Simulation summary

We ran DFT (PBEsol) on FeCoB2 (Pmn21) and found that its volume is 7.6 Å³ per atom.

We ran PET-MAD-S 1.6 (machine-learned potential) on Tl<sub>3</sub>Br<sub>2</sub>I (11-20) (P-6m2, no. 187) (9.1 Å thin film) and found that its surface energy is 0.14 J/m².

When a (110) film of magnesium plumbide (~10 Å thick, outermost Pb replaced by Sn) is calculated with DFT (PBE), the work function is 3.59 eV.

When the (110) surface of zinc-blende InP (F-43m) (8.4 Å film) is calculated with PBE+D3(BJ), the electron affinity is 4.03 eV. When it is measured, the electron affinity is 4.4 eV ((110) face, derived from the photoelectric threshold).

When a (10-10)-oriented surface of Ni-Ag compound NiAg (R-3m, no. 166) (4.7 Å thin film) is calculated with DFT-LDA, the work function is 4.99 eV.

We ran DFT (PBE) on Al<sub>2</sub>SnSiO<sub>7</sub> (Cm, no. 8) and found that its lattice constant a is 6.544 Å, its lattice constant b is 7.756 Å, its lattice constant c is 5.305 Å, its density is 4.099 g/cm³, its mean distance to the nearest neighbour is 1.744 Å and its mean distance from Sn to its 4 nearest neighbours is 2.026 Å.

When a neutral Si<sub>i</sub> center in α-silicon nitride (28-atom host supercell) is calculated with DFT (PBE), the largest shift of a host atom is 0.286 Å.

We ran r2SCAN meta-GGA on ordered Mg<sub>0.5</sub>Zn<sub>0.5</sub>O (10-10) (R-3m, no. 166) (3.5 Å thin film) and found that its surface energy is 1.74 J/m².

We ran DFT (PBEsol) on a neutral Va<sub>Si</sub> center (site 1 of 4) in ordered Sn<sub>0.375</sub>Si<sub>0.625</sub> (Amm2, no. 38) (32-atom host supercell) and found that its mean outward shift of the defect site's first shell of neighbours is -0.350 Å and its largest shift of a host atom is 0.549 Å.

We ran DFT-LDA on a Li<sub>Au</sub> center in Ca-Au-Cd compound CaAu<sub>2</sub>Cd (Fm-3m, no. 225) (1 of 16 replaced) (remark: doubtful: it includes the strain energy of another functional's geometry) and found that its substitution energy is 0.48 eV.

When a neutral Ga<sub>S</sub> center (site 2 of 4) in In<sub>3</sub>Ga<sub>9</sub>Te<sub>2</sub>SeS<sub>9</sub> (P31m, no. 157) (24-atom host supercell) is calculated with vdW-DF-cx (remark: doubtful: the moment doesn't fit the electron count, so bands are partly filled on this k-mesh), the net spin moment of the cell is 0.835 μB and the largest spin moment on one atom is 0.223 μB.

We ran MACE-MPA-0 (machine-learned potential) on a neutral W vacancy in TaW (Cmmm) (32-atom cell, W-rich) and found that its formation energy is 3.74 eV.